{"compound": "niobium digermanide (NbGe2)", "space_group": "I4/mmm, No. 139", "method": "PBEsol", "remark": "without LO-TO splitting", "top optical phonon [cm-1]": 221}
{"compound": "Cu2InGaSe2S2", "space_group": "Fmm2, No. 42", "system": "uniaxial [010] strain of -0.75%", "method": "r²SCAN", "remark": "without LO-TO splitting", "top optical phonon [cm-1]": 329}
{"compound": "BaSnN", "space_group": "P42/mmc", "method": "MACE-MPA-0 (machine-learned potential)", "remark": "without LO-TO splitting", "top optical phonon [cm-1]": 433}
{"compound": "scandium orthovanadate (ScVO4)", "space_group": "Cmcm, No. 63", "method": "r²SCAN+D3(BJ)", "remark": "without LO-TO splitting", "top optical phonon [cm-1]": 943, "measured": "ScVO4 (I41/a): highest zone-centre phonon = 826.1 cm⁻¹ (powder, Raman)"}
{"compound": "Mg2AlGa3O8", "space_group": "R-3m, No. 166", "method": "r²SCAN", "remark": "without LO-TO splitting", "top optical phonon [cm-1]": 718}
{"compound": "KGaO2", "space_group": "Pna21", "method": "HISS", "remark": "without LO-TO splitting", "top optical phonon [cm-1]": 838}
{"compound": "Cu3Sc3SiSe8", "space_group": "P-4", "method": "r²SCAN", "remark": "without LO-TO splitting", "top optical phonon [cm-1]": 407}
{"compound": "CoCuSn8", "space_group": "C222, No. 21", "method": "r²SCAN", "remark": "without LO-TO splitting", "top optical phonon [cm-1]": 188}
{"compound": "CsKPdSi2", "space_group": "P-6m2, No. 187", "method": "HSE06", "remark": "without LO-TO splitting", "top optical phonon [cm-1]": 668}
{"compound": "PbSnS2", "space_group": "C2/m, No. 12", "method": "r²SCAN", "remark": "without LO-TO splitting", "top optical phonon [cm-1]": 232}
{"compound": "TiRhAs", "space_group": "P-62m, No. 189", "method": "HSE06", "remark": "without LO-TO splitting", "top optical phonon [cm-1]": 284}
{"compound": "trigonal dititanium carbide", "space_group": "R-3m, No. 166", "method": "PBEsol", "remark": "without LO-TO splitting", "top optical phonon [cm-1]": 655}
{"compound": "Nb3CrC4", "space_group": "Pm-3m, No. 221", "system": "biaxial ε_∥ = +1%, (001) plane", "method": "HSE06", "remark": "without LO-TO splitting", "top optical phonon [cm-1]": 638}
{"compound": "SrCu2", "space_group": "P6/mmm", "method": "HSE06", "remark": "without LO-TO splitting", "top optical phonon [cm-1]": 168}
{"compound": "TiNbAl", "space_group": "P63/mmc, No. 194", "system": "+2.4% shear, axes [11-20] and [1-100]", "method": "HSE06", "remark": "without LO-TO splitting", "top optical phonon [cm-1]": 367}
{"compound": "Sr2CuInO3S", "space_group": "P4/nmm, No. 129", "system": "biaxial ε_∥ = +0.8%, (001) plane", "method": "SevenNet-0 (machine-learned potential)", "remark": "without LO-TO splitting", "top optical phonon [cm-1]": 583}
{"compound": "ordered RhCd0.5Hg1.5", "space_group": "Cmmm, No. 65", "method": "PBEsol", "remark": "without LO-TO splitting", "top optical phonon [cm-1]": 168}
{"compound": "MgBe2SeS2", "space_group": "Cc, No. 9", "system": "uniaxial [001] strain of -2.4%", "method": "HSE06", "remark": "without LO-TO splitting", "top optical phonon [cm-1]": 569}
{"compound": "Hf3Ag", "space_group": "P4/mmm, No. 123", "method": "PET-OMat-S (machine-learned potential)", "remark": "without LO-TO splitting", "top optical phonon [cm-1]": 152}
{"compound": "CoNi3", "space_group": "I4/mmm", "method": "PBEsol", "remark": "without LO-TO splitting", "top optical phonon [cm-1]": 288}
{"compound": "CaMn2Sb2", "space_group": "P21/m", "system": "on the lattice of CaMn2Bi2", "method": "PBEsol", "remark": "without LO-TO splitting", "top optical phonon [cm-1]": 220}
{"compound": "RbTlCuAuI4", "space_group": "C2", "system": "-1% uniaxial strain along [100]", "method": "r²SCAN", "remark": "without LO-TO splitting", "top optical phonon [cm-1]": 240}
{"compound": "LaPtI", "space_group": "P-3m1", "system": "+0.75% biaxial strain in the (0001) plane", "method": "HSE06+D3", "remark": "without LO-TO splitting", "top optical phonon [cm-1]": 167}
{"compound": "Zn5S2Se2Te", "space_group": "R3m", "system": "-1.5% biaxial strain in the (10-10) plane", "method": "r²SCAN", "remark": "without LO-TO splitting", "top optical phonon [cm-1]": 339}
{"compound": "zinc(II) selenide (ZnSe)", "space_group": "Fm-3m, No. 225", "method": "r²SCAN", "remark": "without LO-TO splitting", "top optical phonon [cm-1]": 52, "measured": "ZnSe (zinc blende, F-43m): highest zone-centre phonon = 205 cm⁻¹ (powder, 300 K, Raman scattering)"}
{"compound": "K2MoOF5", "space_group": "I4mm, No. 107", "method": "PBEsol", "remark": "without LO-TO splitting", "top optical phonon [cm-1]": 942}
{"compound": "TaVMoP3", "space_group": "Cm, No. 8", "method": "PBEsol", "remark": "without LO-TO splitting", "top optical phonon [cm-1]": 432}
{"compound": "pyrochlore Lu2Ti2O7", "space_group": "Fd-3m", "system": "+0.5% biaxial strain in the (001) plane", "method": "r²SCAN", "remark": "without LO-TO splitting", "top optical phonon [cm-1]": 799}
{"compound": "SrPt3Sn2", "space_group": "P6/mmm, No. 191", "method": "HSE06", "remark": "without LO-TO splitting", "top optical phonon [cm-1]": 197}
{"compound": "Cu2InGaSe3S", "space_group": "P1", "method": "HISS", "remark": "without LO-TO splitting", "top optical phonon [cm-1]": 339}
{"compound": "ordered Cd0.75Zn0.25Se", "space_group": "R3m, No. 160", "system": "P = 4 GPa", "method": "HSEsol", "remark": "without LO-TO splitting", "top optical phonon [cm-1]": 247}
{"compound": "LiScNiSi", "space_group": "F-43m, No. 216", "system": "biaxial ε_∥ = +1.2%, (001) plane", "method": "PBEsol", "remark": "without LO-TO splitting", "top optical phonon [cm-1]": 458}